Crystal & Symmetry & Theory & V/N [Å³/atom] & experiment \\
\hline
galena (PbS) & Fm-3m & LDA & 25 & volume 25.86 Å³/atom (120 K, diffraction) \\
3C-metallic silver & - & PBE & 18 & volume 16.87 Å³/atom (diffraction) \\
AgAu & P3m1 & BLYP & 19 & - \\
hexagonal trirubidium antimonide & P6₃/mmc & PBEsol & 48 & - \\